With HSEsol, we obtain for Rb₄IrO₄ (space group I4/m) (remark: not the ground state) a calculated maximum bandgap in the neighbourhood of the Fermi energy of 2.169 eV, a calculated E_LUMO − E_HOMO of 2.169 eV and a maximum local spin moment of 1.435 Bohr magnetons.

With DFT-HSE06, we obtain for I_{S} (site 5 of 5) in MgZn₅S₅Te (space group P3m1) (1 in every 15 substituted) a calculated maximum bandgap in the neighbourhood of the Fermi energy of 0.879 eV and a calculated E_LUMO − E_HOMO of 0.000 eV.

Experiment gives undoped BaTiSe3 (P31c) a band gap of 0.2 eV (lowest absorption edge in polarised infrared transmission). With LAK, we obtain for As substituting for Se (9-fold site) in BaTiSe3 (space group P3m1) (11.1% As) a calculated maximum bandgap in the neighbourhood of the Fermi energy of 0.710 eV and a calculated E_LUMO − E_HOMO of 0.000 eV.

Measurements on NiTiO3 (R-3) find an ordered moment of 2.25 μB (ilmenite, for Ni). Calculations on ilmenite-type NiTiO₃ with r2SCANh (remark: not the ground state) yield a calculated maximum bandgap in the neighbourhood of the Fermi energy of 3.580 eV, a calculated E_LUMO − E_HOMO of 3.580 eV and a maximum local spin moment of 1.716 Bohr magnetons.

Calculations on As substituting for Se (site 3 of 3) in Mg4Zn4S5Se3 (space group P3m1) (1 in 9) with DFT-HSE06 yield a calculated maximum bandgap in the neighbourhood of the Fermi energy of 1.662 eV, a calculated E_LUMO − E_HOMO of 0.000 eV, a net spin magnetization integrated over the cell of 1 Bohr magnetons and a maximum local spin moment of 0.329 Bohr magnetons.

Experimentally, undoped S (native sulfur, Fddd) has a band gap of 2.6 eV (approximate). Calculations on neutral Vac_{S} (site 1 of 4) in S (space group P2₁2₁2₁) (calculated in a cell of 32 atoms) with HSE06+D3(BJ) yield a calculated maximum bandgap in the neighbourhood of the Fermi energy of 2.821 eV and a calculated E_LUMO − E_HOMO of 2.821 eV.

With MS2, we obtain for neutral Vac_{As} in Ga₃P₂As (space group P6₃mc) (calculated in a cell of 36 atoms) (remark: doubtful: the moment doesn't fit the electron count, so bands are partly filled on this k-mesh) a calculated maximum bandgap in the neighbourhood of the Fermi energy of 0.501 eV and a calculated E_LUMO − E_HOMO of 0.000 eV.

With DFT-HSE06, we obtain for Pb_{Si} (site 4 of 5) in ordered Sn₀.₀₆₂₅Si₀.₄₃₇₅Ge₀.₅ (space group Pmm2) (1 in every 14 substituted) a calculated maximum bandgap in the neighbourhood of the Fermi energy of 0.694 eV and a calculated E_LUMO − E_HOMO of 0.694 eV.